As measured, undoped CdSe (zincblende, F-43m) has a band gap of 1.7 eV (300 K). According to HSE06+D3(BJ), In_Cd in sphalerite-type cadmium selenide (site fraction 1/16) (remark: doubtful) has a calculated largest eigenvalue gap in the neighborhood of the Fermi level of 1.133 eV and a M_tot per cell of 0.999 μB.
At the GGA-PBEsol level, monoclinic Fe6Co4NiPt (space group C2/m) shows a magnetic moment of 1.93 Bohr magnetons per atom.
At the revPBE level, the (110) tungsten surface (9.0 Å thin film) shows a DOS within ~0.2 eV of EF of 0.727 states/eV per atom.
At the HSE level, the (010) orthorhombic SiGe surface (space group Imm2) (H-terminated 6.5 Å slab) shows an ionization energy of 4.99 eV.
At the GGA-PBEsol level, Al7GaP2As6 (space group Imm2) shows an average volume per atom of 22.3 Å³/atom.
At the LAK level, A15 triniobium aluminide (space group Pm-3n) shows a DOS within ~0.4 eV of EF of 1.155 states/eV per atom.
In the lab, bulk ZnTe (F-43m) shows a band gap of 2.26 eV. At the HSEsol level, the (110) zinc telluride surface (10.9 Å thin film) shows a calculated smallest direct gap of 2.401 eV.
According to r²SCAN, the (11-20) trigonal CdMgTe2 surface (space group P3m1) (9.1 Å thin film) has an ionization energy of 5.93 eV.
According to GGA-PBE, the (111) L12 MnNi3 surface (4.1 Å thin film) has a magnetic moment of 1.40 Bohr magnetons per atom.
At the GGA-PBE level, C_N in rhombohedral In2NAs (space group R3m) (1 in every 7, with -2% equibiaxial strain parallel to (0001) in the ordered crystal's frame) shows an energy of substitution of 1.18 eV.
According to PBEsol+D3(BJ), the (101) surface of Bi2O2Te (space group I4/mmm) (7.6 Å film) (remark: doubtful: it includes the strain energy of another functional's geometry) has a surface energy γ of 1.09 J/m^2.
Measurements on TiSi2 (Fddd) find a work function of 3.95 eV. At the DFT-LDA level, the (010) surface of C54 TiSi2 (space group Fddd) (4.1 Å film) shows an electron work function of 4.62 eV.
At the GGA-PBEsol level, the (10-10) trigonal NiCuSb2 surface (space group P-3m1) (14.0 Å thin film) shows an electron work function of 4.52 eV.
According to GGA-PBE, V_Zn⁰ (site 2 of 4) in monoclinic MgZn2S3 (space group Cm) (36-site supercell) (remark: doubtful: the moment doesn't fit the electron count, so bands are partly filled on this k-mesh) has a M_tot per cell of 1.806 μB and a highest spin moment of any atom of 0.258 μB.
At the PBE0@PBE level, a nanosheet of monoclinic germanium phosphide (layer count 1) shows a conduction band minimum below the vacuum level of 3.30 eV.
According to GGA-PBEsol, the (010) surface of BeCd4Se2Te3 (space group Cm) (6.5 Å film) has a conduction band minimum below the vacuum level of 3.84 eV.
According to GGA-PBEsol, the (001) orthorhombic ZnBi surface (space group Pbca) (8.3 Å thin film) has a surface energy γ of 0.22 J/m^2.
At the SevenNet-l3i5 (machine-learned potential) level, the (100) orthorhombic calcium manganite surface (10.6 Å thin film) (remark: not the ground state) shows a surface energy γ of 0.93 J/m^2.
At the r²SCAN level, a neutral Ag-on-Li antisite (next to 4 Al and 4 Li) in Li2AgAl (space group F-43m) (32-atom cell) shows a DOS within ~0.4 eV of EF of 0.308 states/eV per atom.
According to DFT-LDA, monoclinic Co3NiGeSi3 (space group Pm) has a ΔEf of -0.48 eV/atom.
According to HSE, a neutral O vacancy (next to 3 Sn) in SnGeO4 (space group Pmn21) (24-atom cell) has a calculated largest eigenvalue gap in the neighborhood of the Fermi level of 1.456 eV and a calculated highest occupied to lowest unoccupied eigenvalue gap of 1.456 eV.
According to GGA-PBEsol, a neutral Al vacancy in RuAl2 (space group Fddd) (24-atom cell, Al-rich) has a formation energy E_f of 3.42 eV.
According to GGA-PBEsol, O_N in rock-salt zirconium nitride (site fraction 1/16) has an energy of substitution of -1.43 eV.
According to DFT-LDA, V_Si⁰ (site 6 of 8) in trigonal GeSi8C3 (space group P3m1) (36-site supercell) has a DOS within ~0.4 eV of EF of 0.181 states/eV per atom.
According to r²SCAN, the (110) β′-AuZn surface (13.5 Å thin film) has an electron work function of 4.91 eV.
At the r²SCAN level, Zr_Nb in WC-type niobium nitride (site fraction 1/18) shows a DOS within ~0.4 eV of EF of 0.218 states/eV per atom.
According to DFT-LDA, a neutral Si-on-Sn antisite in SnPbSi6 (space group R3m) (32-atom cell, from the pure elements) (remark: doubtful: it includes the strain energy of another functional's geometry) has a formation energy E_f of 0.05 eV.
At the GGA-PBEsol level, S_I in a sheet of Pd5AlI2 (site fraction 1/8) (remark: doubtful) shows a DOS within ~0.4 eV of EF of 0.457 states/eV per atom.
At the SevenNet-l3i5 (machine-learned potential) level, the (11-20) hexagonal Cu2GaBi surface (space group P-6m2) (6.1 Å thin film) shows a surface energy γ of 0.55 J/m^2.
According to WC, cubic Li2AuGa (space group F-43m) has a DOS within ~0.2 eV of EF of 0.282 states/eV per atom and an average Fermi velocity of 10.87 10⁵ m/s.
According to r2SCAN+D3(BJ), a nanosheet of monoclinic Sb4SSe2Te3 (space group Cm) (layer count 1) has an average nearest-neighbour interatomic distance of 2.872 Å, a thickness d from the bottommost to the topmost atom of 7.045 Å, a unit cell dimension a of 4.124 Å and a b-axis lattice constant of 7.143 Å.
According to GGA-PBE, ScVSi2S2 (space group P4mm) has a unit cell dimension a of 3.455 Å and a c-axis lattice parameter of 7.775 Å.